Simulation summary

Q: What does DFT (r2SCAN) give for MgSe (magnesium selenide) [#217]?
A: The K_0 is 37 GPa.
As measured, MgSe (Fm-3m) has a bulk modulus of 62.8 GPa (powder, energy-dispersive X-ray diffraction under pressure).

Q: What does DFT-PBEsol give for bismuth incorporated on the silicon sublattice in Hg4SiSe6 [#9] (on 1 of 4 sublattice sites) (remark: doubtful)?
A: The substitution energy is 1.94 eV.

Task: estimate the DFT (r2SCAN) result for the (001) surface plane of VTi4N4 [#87] (4.2 Å thin film).
Answer: work function Φ 2.89 eV

Q: What does DFT (r2SCAN) give for Ru6TaMo5Ni4 [Fmm2]?
A: The density of states within about 0.4 eV of the Fermi energy is 0.807 states/eV per atom and the energy of mixing ΔE_mix (reference states: Ru3Mo3Ni2 and Ru3Ta3Ni2, both in space group P4mm) is -6.187 meV/atom.

Task: estimate the BLYP result for La6RhSn2 [P-62m].
Answer: density of states within about 0.2 eV of the Fermi energy 1.421 states/eV per atom

Q: What does AM05 give for the (10-10) surface plane of GaNi2Y [#166] (11.8 Å thin film)?
A: The density of states within about 0.2 eV of the Fermi energy is 0.641 states/eV per atom.

Q: What does hybrid DFT (HSE06) give for Si substituting for Ga in Y2GaTe [C2/c] (1 in 10)?
A: The density of states within about 0.4 eV of the Fermi energy is 0.448 states/eV per atom.

Q: What does DFT-PBEsol give for Bi2SbTe4 [#74]?
A: The average volume per atom is 34.1 Å³/atom.

Task: estimate the DFT (r2SCAN) result for neutral magnesium on the palladium site in PdSc2Mg2 [#139] (25 atoms/cell) (remark: doubtful: the average over energy may be far from the value at the Fermi level itself, and can even change the other way).
Answer: density of states within about 0.4 eV of the Fermi energy 0.707 states/eV per atom

Q: What does hybrid DFT (HSE06) give for CsClF6 [#148]?
A: The calculated largest spacing between adjacent energy levels near the Fermi level is 4.811 eV and the calculated energy gap between occupied and unoccupied states is 4.811 eV.

Q: What does PET-MAD-S 1.6 (machine-learned potential) give for ScCaSe2 [#129]?
A: The lowest ω_opt(Γ) (< 0 if imaginary) is 57.58 1/cm.

Q: What does DFT-PBEsol give for neutral interstitial lead in Ti4Pb2O9F2 [#12] (vs. pure elements, 34 atoms/cell)?
A: The ΔE_f is 4.72 eV.

Task: estimate the HISS result for the (110) surface plane of AgAu8Pd2 [#12] (7.8 Å thin film).
Answer: work function Φ 5.00 eV

Q: What does MS0 give for the (11-20) surface plane of Au2TlKTe2 [#164] (11.6 Å thin film)?
A: The EA is 3.73 eV.

Q: What does hybrid DFT (HSE06) give for AlZr2N [#166]?
A: The density of states within about 0.2 eV of the Fermi energy is 0.304 states/eV per atom and the mean Fermi speed is 5.735 10⁵ m/s.

Task: estimate the hybrid DFT (HSE06) result for the (101) surface plane of Ga4Rh [#114] (7.9 Å thin film).
Answer: calculated energy gap 0.00 eV

Q: What does MGGAC give for the (11-20) surface of CsGeSbBr6 [P312] (10.8 Å film)?
A: The calculated min. direct gap is 2.925 eV.

Task: estimate the DFT-PBEsol result for the (11-20) surface of AlGeO3 [P-31m] (4.8 Å film).
Answer: surface energy σ 1.50 J m-2

Task: estimate the DFT (r2SCAN) result for a neutral silicon vacancy in Co9B2Si4 [#121] (30 atoms/cell).
Answer: density of states within about 0.4 eV of the Fermi energy 0.569 states/eV per atom, near-E_F spin polarization -35.88 %, net spin magnetic moment per cell 16.25 μ_B and highest spin moment of any atom 1.516 μ_B

Q: What does PET-MAD-S 1.6 (machine-learned potential) give for AlPt2Ba2 [#166]?
A: The average volume per atom is 34.7 Å³/atom.

Q: What does r2SCAN+D3(BJ) give for Rh5Zn4Si [P4/mmm]?
A: The average volume per atom is 12.9 Å³/atom.

Task: estimate the DFT (r2SCAN) result for TaTiSe4 [#12].
Answer: density of states within about 0.4 eV of the Fermi energy 0.368 states/eV per atom

Task: estimate the N12 result for ordered Zn2MgIn0.25Ga0.75 [#2].
Answer: density of states within about 0.4 eV of the Fermi energy 0.331 states/eV per atom

Q: What does HISS+SOC give for the (010) surface plane of CdCa2Sb2 [#62] (9.2 Å thin film) (remark: doubtful: it includes the strain energy of another functional's geometry)?
A: The surface energy σ is 0.84 J m-2.